DFT results

r2SCAN meta-GGA run on orthorhombic perovskite sodium antimonate finished: calculated density = 5.67 g cm⁻³, ΔE vs. competing phases = 49 meV/atom, crystal binding energy relative to isolated atoms = 4.17 eV/atom [expt.: NaSbO3 (brizziite, R-3): density = 4.82 g/cm³ (specific gravity)]
DD-r²SCANH with spin-orbit coupling run on gamma-copper(I) iodide finished: DD-r²SCANH E_g(min. direct) − E_g(fundamental) = 0.00 eV
r2SCAN meta-GGA run on Tl4MoO5 [I4] finished: theoretical smallest direct band-gap energy E_g,dir = 2.39 eV
r²SCAN+rVV10 run on Lu2NCl2 [P-3m1] finished: mean atomic volume = 18.8 Å^3/atom
r2SCAN meta-GGA run on CuGa5Se8 [P-42m] finished: electronic dielectric permittivity ε_el (r2SCAN meta-GGA) = 7.75 [expt.: electronic permittivity = 7 (polycrystal, 295 K, Sellmeier fit to ellipsometric refractive index)]
r2SCAN meta-GGA run on SrRuH8 [Ccce], window: 1500 3000 finished: dominant Raman peak position (1500–3000 cm⁻¹ window) = 2109 1/cm, Raman scattering efficiency of the strongest peak in the 1500–3000 cm⁻¹ range = 1525.2 10⁻⁹ per cm and steradian, combined scattering efficiency of all Raman peaks from 1500 to 3000 cm⁻¹ (longitudinal optical phonons omitted) = 2265.2 10⁻⁹ per cm and steradian, integrated intensity of the strongest Raman peak between 1500 and 3000 cm⁻¹ relative to the whole spectrum = 38 %, frequency of the highest optical mode at q = 0 neglecting LO–TO splitting = 2109 1/cm
r2SCAN meta-GGA run on LaNi4Al [P-6m2] finished: mean atomic volume = 14.7 Å^3/atom
r2SCAN meta-GGA run on DyTl2In [P4/mmm] finished: formation energy per atom = -0.36 eV/atom
DFT (PBE) run on Sr3Mg2Cu2P4 [P-3m1] finished: mean atomic volume = 22.0 Å^3/atom
r²SCAN with spin-orbit coupling, by independent particles and with the shift to HSE06's gap, at long wavelengths run on Sr2AgPI2 [P6_3/mmc], gap: HSE06, wavelength: 589, thickness: 500 finished: zero-frequency IPA refractive index n(0) including spin–orbit interaction = 2.41, long-wavelength birefringence in the independent-particle approximation with spin-orbit coupling = 0.267
r2SCAN meta-GGA run on Pb2(BO3)F [P63/m] finished: calculated density = 7.26 g cm⁻³, ΔE vs. competing phases = -2 meV/atom, crystal binding energy relative to isolated atoms = 5.09 eV/atom
r²SCAN, for the best-conducting or the mean polarisation run on Heusler ScNi2Sn finished: lowest plasmon energy (best-conducting or mean polarization) = 14.53 eV
phonons alone in PBEsol, at 300 K run on NaAu4Zn2 [I4/mmm] finished: electron λ_mfp(300 K) = 21.8 nm
r2SCAN meta-GGA run on SrAl4S7 [P6_3] finished: formation energy per atom = -1.43 eV/atom
r²SCAN+rVV10 run on SnTa2O6 [C2/c] finished: calculated density = 8.31 g cm⁻³, ΔE vs. competing phases = -31 meV/atom, crystal binding energy relative to isolated atoms = 6.93 eV/atom
r2SCAN meta-GGA run on ferroelectric LiTaO3 [R3c] (remark: without LO-TO splitting) finished: highest optical phonon frequency at Γ = 917 1/cm
HSE06 with spin-orbit coupling run on CsHgSb [P-6m2] finished: HSE06 band gap including spin–orbit coupling = 0.35 eV, HSE06 topological band gap = 0.00 eV
r²SCAN+rVV10 run on BeGa2I4 [P1] finished: calculated density = 4.19 g cm⁻³, crystal binding energy relative to isolated atoms = 2.62 eV/atom
r²SCAN+rVV10 run on GaAlF6 [C2/m] finished: mean atomic volume = 12.6 Å^3/atom
r2SCAN meta-GGA run on Ca2MnZnSb2F2 [P-4m2] finished: electron density-of-states effective mass = 3.82 mₑ, m*_e along the lightest axis = 1.84 mₑ, m*_e along the heaviest axis = 4.29 mₑ, energy separation to the next conduction band at the CBM = 0.00 eV, valence-band DOS effective mass = 0.92 mₑ, smallest principal effective mass of holes = 0.20 mₑ
r2SCAN meta-GGA run on CsCa(CO3)F [P-6m2] (remark: without LO-TO splitting) finished: highest optical phonon frequency at Γ = 1473 1/cm
r2SCAN meta-GGA run on Sr(HCO2)(OH) [P-1] finished: net magnetic moment μ = 0.00 μB per atom
r2SCAN meta-GGA run on La4Pt2Au [Fdd2] finished: mean atomic volume = 28.2 Å^3/atom
HSE06 hybrid DFT run on CaAgTeF [P4/nmm] finished: theoretical smallest direct band-gap energy E_g,dir = 2.25 eV
derived from perturbation theory for the dielectric response (r²SCAN) run on Cs2Pd3Te4 [Fmmm] finished: maximum principal refractive index n_max = 3.07, mean Born effective charge Z* of palladium = 0.23 e
r²SCAN+rVV10 run on LiYSe2 [R-3m] finished: theoretical E_P at the smallest direct gap = 2.31 eV
r2SCAN meta-GGA run on LiPtBi [F-43m] finished: mean atomic volume = 21.1 Å^3/atom
r2SCAN meta-GGA run on RbBiSbF7 [P2_1] (remark: without LO-TO splitting) finished: highest optical phonon frequency at Γ = 537 1/cm
time-dependent LDA run on MgBe2Cl6 [P-1] finished: position of the main maximum of −Im(1/ε) in TD-DFT = 21.3 eV
r²SCAN, of the electrons alone, at long wavelengths run on lanthanum sulfide iodide [Pmmn] finished: n_max − n_min = 0.197, refractive index n = 2.059
r²SCAN+rVV10 run on Ac3SnC [Pm-3m] finished: calculated density = 8.43 g cm⁻³, ΔE vs. competing phases = 82 meV/atom, crystal binding energy relative to isolated atoms = 4.95 eV/atom, DOS at the Fermi level = 0.50 per eV per atom
HSE06 hybrid DFT run on Sr3PbO4 [R3m] finished: theoretical smallest direct band-gap energy E_g,dir = 2.90 eV